Computed values

DFT-r2SCAN run on Ga3ZnCa2 (Cm) finished: unscreened plasma energy of free electrons = 3.80 eV, least unscreened plasma energy over polarisations = 3.29 eV, lowest plasmon = 13.10 eV, sunlight absorbed by an opaque piece = 45 %, daylight through a 10 nm film = 16 %, width of hyperbolic range = 0.00 eV
DFT-r2SCAN run on Nb6CsS8 (P-3) finished: permittivity at 633 nm (ε1) = 10, permittivity at 633 nm (ε2) = 11
DFT-r2SCAN run on Zn2MgY2 (P4/mbm) finished: states at the Fermi level per eV per atom of its element (Y 4d) = 1.14, states at the Fermi level per eV per atom of its element (Zn 3d) = 0.012
DFT-r2SCAN run on InRu5Y6 (Cmmm) finished: colour CIELAB (L*) = 73, colour CIELAB (a*) = 7, colour CIELAB (b*) = 8, colour CIELAB (C*) = 10
DFT-r2SCAN run on Bi2PdTi4 (I4/mcm) (remark: metallic, and in good metals electrons carry most of the heat) finished: bulk over shear modulus = 1.95, longitudinal sound speed = 4.13 km/s, transverse sound speed = 2.28 km/s, mean sound speed = 2.54 km/s, Debye temperature = 277 K, minimum lattice thermal conductivity = 0.65 W/(m K)
DFT-r2SCAN run on HfCu2Zn3 (P63/mmc) finished: computed band gap = 0.0 eV
DFT-HSE06 run on Au4PtMg2 (I4/mmm) finished: computed band gap = 0.0 eV
r2SCAN+rVV10 run on ordered SnSe0.5S1.5 (Pm) finished: band centre from the valence band top (filled shells, S 3p) = -2.18 eV
r2SCAN+U run on CsGdFeO3 (P21/m) finished: magnetic moment = 0.0 μB per atom
DFT-r2SCAN run on RuIrS4 (P21/c) finished: plasma frequency = 2.35 eV, rms Fermi velocity = 2.85 ×10⁵ m/s, resistivity times mean free path = 28.2 ×10⁻¹⁶ Ω m², lowest plasma frequency = 2.14 eV, highest plasma frequency = 2.65 eV, resistivity times mean free path along best axis = 22.2 ×10⁻¹⁶ Ω m²
DFT-r2SCAN run on Sn2Ir2VNb (Pm) finished: electron mass (normal to the ab plane) = 0.38 m_e, electron mass (along b) = 0.52 m_e, electron mass (along a) = 0.54 m_e
DFT-r2SCAN run on AlPdRuSc (F-43m) finished: volume = 15 Å³ per atom
DFT-r2SCAN run on Zr6MgTe2 (P-62m) finished: nearest neighbours (Mg–Zr) = 2.76 Å, nearest neighbours (Zr–Te) = 2.93 Å
DFT-r2SCAN run on La3Cu4Ge4 (Immm) finished: mean Bader charge (La) = 1.53 e, mean Bader charge (Cu) = -0.33 e, mean Bader charge (Ge) = -0.81 e
DFT-r2SCAN run on Ti2V4C3S3 (C2/c) finished: volume = 12 Å³ per atom
DFT-r2SCAN run on Zn3Pd12Nb (P4/mmm) finished: absorption of a small sphere in water (400 to 700 nm) = 14 μm²/μm³, absorption of a small sphere in water (700 to 1350 nm) = 3.9 μm²/μm³
DFT-r2SCAN run on Ca3Pd6Sn5 (Pmmn) finished: volume = 21 Å³ per atom
DFT-r2SCAN run on Eu2CdZn (P4/mmm) finished: resistivity times mean free path along worst axis = 22.5 ×10⁻¹⁶ Ω m²
DFT-r2SCAN run on Ga3InCu4Sr2 (P-4m2) finished: plasma frequency = 5.12 eV, rms Fermi velocity = 6.60 ×10⁵ m/s, resistivity times mean free path = 13.1 ×10⁻¹⁶ Ω m², lowest plasma frequency = 3.62 eV, highest plasma frequency = 5.73 eV, resistivity times mean free path along best axis = 10.5 ×10⁻¹⁶ Ω m²
DFT-r2SCAN run on Ti2PdAl3 (P63/mmc) finished: magnetic moment = 0.4 μB per atom
r2SCAN+rVV10 run on Ba6SeS3Br2 (C2/m) finished: wavelength (dip in reflectance) = 650 nm, reflectance (dip in reflectance) = 1 %
DFT-HSE06 run on B20 ruthenium monosilicide finished: computed least direct gap = 0.83 eV, computed band gap with spin-orbit coupling = 0.66 eV; vs experiment: band gap 0.31 eV (activated resistivity), band gap 0.26 eV (electrical transport)
DFT-r2SCAN run on Zn4Ca2Ge3Si (P-4m2) finished: field gradient Vzz (Ca) = 0.99 ×10²¹ V/m², field gradient's asymmetry (Ca) = 0.13, quadrupole coupling size (Ca) = 0.975 MHz, highest NQR line (Ca) = 0.209 MHz, field gradient Vzz (Si) = -4.17 ×10²¹ V/m², field gradient's asymmetry (Si) = 0.00
r2SCAN+rVV10 run on C10H13ClN3O3P (P-1) finished: computed band gap = 3.4 eV
DFT-r2SCAN run on Pt6LaB2 (P6/mmm) finished: shear modulus = 49.2 GPa, Young's modulus = 135 GPa, Poisson ratio = 0.38, density = 14.5 g/cm³, hydrostatic bulk modulus = 183 GPa, universal anisotropy index = 2.5
DFT-r2SCAN run on TcAgLi2Cl8 (C2/m) finished: formation energy = -1.2 eV per atom
r2SCAN+U run on NpNiCaO6 (C2/c) finished: computed band gap = 1.0 eV
DFT-r2SCAN run on Zr3NiSb7 (Pnma) finished: colour CIELAB (L*) = 78, colour CIELAB (a*) = 2, colour CIELAB (b*) = 0.00, colour CIELAB (C*) = 2
r2SCAN+rVV10 run on SrCaNiGa (R3m) finished: mean Bader basin volume (Sr) = 30.2 Å³, mean Bader basin volume (Ca) = 30.1 Å³, mean Bader basin volume (Ni) = 27.1 Å³, mean Bader basin volume (Ga) = 28.7 Å³
DFT-r2SCAN run on Pt5Ba2B4 (C2/m) finished: colour CIELAB (L*) = 72, colour CIELAB (a*) = 2, colour CIELAB (b*) = -2, colour CIELAB (C*) = 3
DFT-r2SCAN run on HfSnSb (P4/nmm) finished: resistivity times mean free path along worst axis = 49.7 ×10⁻¹⁶ Ω m²
r2SCAN+rVV10 run on ZrSeS2 (P21/m) finished: electron effective mass = 0.81 electron masses